| Formula | Space group | Case | Method | Remark | Result | experiment |
|---|---|---|---|---|---|---|
| orthorhombic Sn<sub>2</sub>Pb<sub>3</sub>Si<sub>3</sub> | Cmm2 | (001)-plane biaxial strain: +0.5% | r2SCAN meta-GGA | - | volume 31.1 Å³/atom | - |
| tetragonal Cd<sub>2</sub>GeTe<sub>4</sub> | I-4 | - | WC | - | volume 32.2 Å³/atom | - |
| tetragonal Fe<sub>2</sub>Ni<sub>3</sub>Au | P4/mmm | - | r2SCAN meta-GGA | doubtful: it relaxed to a cell whose proportions differ from the given one's by over 8% | lowest optical phonon at the zone centre (negative if imaginary) 77.20 cm⁻¹ | - |
| monoclinic ordered Sb<sub>2</sub>S<sub>2.5</sub>Te<sub>0.5</sub> | C2/m | - | PET-OMAD-S (machine-learned potential) | without LO-TO splitting | highest zone-center phonon frequency 328 cm-1 | - |
| rhombohedral In<sub>2</sub>Se | R-3m | - | DFT (PBEsol) | - | density of states within about 0.2 eV of the Fermi level 0.347 states/eV per atom | - |
| triclinic Cu<sub>2</sub>AlGaSTe<sub>3</sub> | P1 | - | DD-r2SCANH | - | calculated band gap 1.60 eV | - |
| monoclinic Ta<sub>2</sub>O<sub>5</sub> | C2/m | at a pressure of 12 GPa | DFT-LDA | - | volume 12.6 Å³/atom | Ta2O5 (Pmmm) at ambient pressure: volume 12.73 Å³/atom (diffraction) |
| monoclinic Pd<sub>3</sub>PtSn<sub>4</sub> | Pm | - | DFT-LDA | - | density of states within about 0.4 eV of the Fermi level 0.284 states/eV per atom | - |
| orthorhombic Ca<sub>4</sub>NPTe | Cmcm | - | r2SCAN+rVV10 | - | formation energy -1.45 eV/atom | - |
| monoclinic ScBiSb<sub>2</sub>Se<sub>2</sub>Te<sub>4</sub> | Pm | - | mTASK | - | mean electron effective mass 0.30 m_e | - |
| orthorhombic Cd<sub>4</sub>SnS<sub>5</sub> | Imm2 | - | BEEF-vdW | - | calculated band gap 1.24 eV | - |
| tetragonal In<sub>2</sub>Al<sub>3</sub>PAs<sub>4</sub> | I-4m2 | at a pressure of 6 GPa | PBEsol+D3(BJ) | - | calculated band gap 1.06 eV | - |
| Ti2N2O | I4/mmm | - | HSE06 hybrid DFT | doubtful | mean electron effective mass 0.33 m_e | - |
| CsRbCu2BrCl3 | Cm | - | PBEsol+D3(BJ) | - | volume 25.3 Å³/atom | - |
| monoclinic SO<sub>2</sub> | P2<sub>1</sub> | at a pressure of 3 GPa | DFT-LDA | doubtful: it relaxed to a cell whose proportions differ from the given one's by over 8% | volume 13.1 Å³/atom | SO2 (Aea2) at ambient pressure: volume 18.45 Å³/atom (143 K, diffraction) |
| NbTa2Mo5 | I4/mmm | - | r2SCAN+SOC | - | volume 16.4 Å³/atom | - |
| tetragonal Ni<sub>2</sub>CuPb | I4/mmm | - | r2SCAN meta-GGA | - | density of states within about 0.2 eV of the Fermi level 0.581 states/eV per atom; mean Fermi velocity 5.060 10⁵ m/s | - |
| rhombohedral Cd<sub>2</sub>Zn<sub>3</sub>S<sub>2</sub>Te<sub>3</sub> | R3m | (0001) biaxial strain, ε<sub>∥</sub> = +2.4%, ε<sub>⊥</sub> = 0 | Stillinger-Weber (force field) | - | lowest optical phonon at the zone centre (negative if imaginary) 36.71 cm⁻¹ | - |
| trigonal La<sub>2</sub>YO<sub>3</sub> | P-3m1 | (0001) biaxial strain, ε<sub>∥</sub> = +2.4%, ε<sub>⊥</sub> = 0 | r2SCAN meta-GGA | - | mean distance to the nearest neighbour 2.474 Å; shortest distance from O to its first shell of neighbours 2.384 Å; longest distance from O to its first shell of neighbours 2.753 Å | - |
| rhombohedral MgCd<sub>2</sub>ZnO<sub>4</sub> | R3m | [0001], [11-20] shear strain component = +1.8% | TM | - | calculated band gap 0.16 eV | - |
| tetragonal Ta<sub>2</sub>Ge | I4/mmm | - | DFT (PBEsol) | - | volume 16.7 Å³/atom | - |
| tetragonal MnAg<sub>2</sub>AuS<sub>4</sub> | I-42m | (001)-plane biaxial strain: +0.5% | DFT (PBEsol) | - | volume 20.5 Å³/atom | - |
| tetragonal BeZnTe<sub>2</sub> | P-4m2 | - | DFT (PBEsol) | - | volume 24.9 Å³/atom | - |
| BaSrH3I | C2/m | - | PET-OMat-S (machine-learned potential) | - | volume 22.1 Å³/atom | - |
| AlB2-type ScB2 | P6/mmm | +1.6% biaxial strain in the (0001) plane | HSE12s | - | density of states within about 0.2 eV of the Fermi level 0.223 states/eV per atom; mean Fermi velocity 7.320 10⁵ m/s; energy relative to the unstrained cell 8.925 meV/atom; mean in-plane stress, positive in tension 8.749 GPa | - |
| trigonal Pt<sub>5</sub>S<sub>3</sub>Se<sub>5</sub>Te<sub>2</sub> | P3m1 | at a pressure of 8 GPa | optB88-vdW | - | density of states within about 0.4 eV of the Fermi level 0.288 states/eV per atom | - |
| tetragonal CuAl<sub>2</sub>PSe<sub>2</sub> | I-4m2 | - | r2SCAN meta-GGA | without LO-TO splitting | highest zone-center phonon frequency 439 cm-1 | - |
| cubic TaZn<sub>7</sub> | Fm-3m | - | DFT (PBEsol) | - | density of states within about 0.2 eV of the Fermi level 0.283 states/eV per atom | - |
| SrPdGa3 | I4mm | on the lattice of SrPdAl3 | r2SCAN meta-GGA | - | density of states within about 0.2 eV of the Fermi level 0.395 states/eV per atom; Drude plasma energy (mean over directions) 5.747 eV; Drude plasma energy (in the basal plane) 5.981 eV; Drude plasma energy (along c) 5.247 eV; resistivity times mean free path, ρλ (mean over directions) 12.59 10⁻¹⁶ Ω m²; resistivity times mean free path, ρλ (in the basal plane) 11.32 10⁻¹⁶ Ω m² | - |
| cubic AlNbO<sub>4</sub> | F-43m | - | HSE06 hybrid DFT | - | volume 23.4 Å³/atom | - |
| monoclinic BaHBrCl | Pm | - | DFT (PBEsol) | - | volume 25.8 Å³/atom | - |
| orthorhombic HfTi<sub>2</sub>Re | Immm | - | HSE06 hybrid DFT | - | density of states within about 0.2 eV of the Fermi level 0.483 states/eV per atom; mean Fermi velocity 3.764 10⁵ m/s | - |